DFT results

AlCsSSe (No. 40) by r2SCAN meta-GGA → volume per atom 36.5 Å³/atom
Ta4W (R-3m), -3% uniaxial strain along [11-20] by SOGGA (remark: doubtful) → strain energy E$_s$ 10.30 meV atom⁻¹
beta-Si3N4 (P63/m) by r2SCAN meta-GGA → volume per atom 10.4 Å³/atom [experimental value: volume 10.40 Å³/atom (295 K, diffraction)]
HfSn2 (Cmcm), -2.25% biaxial strain in the (001) plane, other dimensions held by r2SCAN meta-GGA → average nearest-neighbour interatomic distance 2.936 Å, shortest Sn nearest-neighbour distance 2.913 Å, longest Sn bond length in the first coordination shell 3.519 Å
Ag$_3$As$_2$FrRb$_2$ (No. 166) by PET-MAD-S 1.6 (machine-learned potential) (remark: without LO-TO splitting) → ω$_{max}$(Γ) 225 cm^-1
N$_2$TaTi (No. 150), on the lattice of TaMoN2 by HSEsol+SOC → D(E) averaged from about 0.4 eV below to about 0.4 eV above E$_F$ 0.262 states/eV per atom
ordered AlAs$_{0.75}$Sb$_{0.25}$ (No. 38) by GGA-PBEsol (remark: doubtful) → static dielectric constant 12.2
Ir$_2$Mg$_3$Si$_2$Zn (No. 156) by GGA-PBEsol → ρ(300 K) 9.6 uOhm cm